## TiWC (P3m1)
PET-OMat-S (machine-learned potential) results
volume: 13 Å³ per atom

## antifluorite dilithium telluride
PET-OMat-S (machine-learned potential) results
volume: 23 Å³ per atom
lab value: volume = 22.93 Å³/atom (diffraction)

## MgO (Fm-3m)
r²SCAN results
volume: 9 Å³ per atom
lab value: volume = 9.31 Å³/atom (296 K, diffraction)

## rock-salt titanium(III) nitride, -0.5% isotropic strain within the (110) plane
GGA-PBEsol results
volume: 9 Å³ per atom
lab value: unstrained TiN (Fm-3m): volume = 9.51 Å³/atom (diffraction)

## GaAl2P3 (I-4m2), +1.6% uniaxial strain along [001]
LDA results
volume: 20 Å³ per atom

## TiMoN2 (P-6m2)
rSCAN results
volume: 10 Å³ per atom

## boron thiophosphate (I$\bar{4}$)
GGA-PBE results
volume: 20 Å³ per atom
lab value: BPS4 (I222): volume = 22.15 Å³/atom (diffraction)

## BaAlGeH (P3m1)
LDA results
volume: 20 Å³ per atom
lab value: volume = 21.32 Å³/atom (300 K, diffraction)

## body-centered cubic columbium, P = 6 GPa
PET-OMAD-S (machine-learned potential) results
volume: 17 Å³ per atom
lab value: Nb (Im-3m) at ambient pressure: volume = 17.98 Å³/atom (diffraction)

## K$_{2}$CaF$_{4}$ (I4/mmm)
GGA-PBEsol results
volume: 18 Å³ per atom

## MgCd$_{2}$Te$_{3}$ (P3m1)
PET-OMAD-S (machine-learned potential) results
volume: 34 Å³ per atom

## In2GaN3 (P-3m1)
GGA-PBE results
volume: 12 Å³ per atom

## trilithium arsenide (Fm$\bar{3}$m)
LDA results
volume: 13 Å³ per atom
lab value: Li3As (P63/mmc): volume = 16.27 Å³/atom (diffraction)

## HfSiC$_{2}$ (R3m)
r²SCAN results
volume: 13 Å³ per atom

## fcc La (Fm-3m)
GGA-PBE results
volume: 37 Å³ per atom
lab value: volume = 37.03 Å³/atom (diffraction)

## delafossite ScCuO$_{2}$ (R$\bar{3}$m), P = 7.5 GPa
PET-OMAD-S+D3(BJ) (machine-learned potential) results
volume: 12 Å³ per atom
lab value: ScCuO2 (R-3m) at ambient pressure: volume = 12.75 Å³/atom (diffraction)